Calculated properties

formula & symmetry & case & theory & remark & top zone-centre optical mode [1/cm] & observed \\
\hline
InGaAsBi & R3m & - & GGA-PBEsol & without LO-TO splitting & 231 & - \\
Cd$_{3}$GaN & Pm$\bar{3}$m, no. 221 & - & PET-OMat-S (machine-learned potential) & without LO-TO splitting & 325 & - \\
Lu$_{2}$Si$_{2}$O$_{7}$ & Fd$\bar{3}$m, no. 227 & - & GGA-PBEsol & without LO-TO splitting & 787 & - \\
Pb$_{2}$CGe & Cm, no. 8 & - & PET-MAD-S 1.6 (machine-learned potential) & without LO-TO splitting & 492 & - \\
CoCu$_{2}$Sn & P$\bar{6}$m2, no. 187 & - & PET-OMat-S (machine-learned potential) & not the ground state; without LO-TO splitting & 277 & - \\
ordered Zr$_{0.5}$Ti$_{0.5}$O$_{2}$ & I$\bar{4}$m2, no. 119 & under biaxial strain of +2% in the (001) plane & GGA-PBEsol & without LO-TO splitting & 616 & unstrained Zr0.5Ti0.5O2 (zirconium titanate, Zr/Ti disordered, Pbcn): highest zone-centre phonon = 790 cm⁻¹ (powder, Raman spectroscopy) \\
dhcp Al & - & under biaxial strain of +1% in the (0001) plane & PET-OMat-S (machine-learned potential) & without LO-TO splitting & 299 & - \\
WN$_{2}$ & P$\bar{6}$m2, no. 187 & +1% strain applied along the [1$\bar{1}$00] axis & r²SCAN & without LO-TO splitting & 1079 & - \\
MgZn2O3 & I-4m2 & - & SevenNet-l3i5 (machine-learned potential) & without LO-TO splitting & 566 & - \\
TiWC & P3m1, no. 156 & - & r²SCAN & without LO-TO splitting & 677 & - \\
KLaRu$_{2}$O$_{6}$ & Amm2, no. 38 & under biaxial strain of +1.2% in the (001) plane & MACE-MPA-0 (machine-learned potential) & without LO-TO splitting & 550 & - \\
MoSSe & P6$_{3}$mc, no. 186 & +1.6% axial strain along [1$\bar{1}$00] at fixed cross-section & GFN1-xTB (tight binding) & doubtful: it relaxed to a cell whose proportions differ from the given one's by over 8%; without LO-TO splitting & 361 & MoSSe (Janus 2H-type monolayer, P3m1): highest zone-centre phonon = 441 cm⁻¹ (monolayer, 298 K, Raman) \\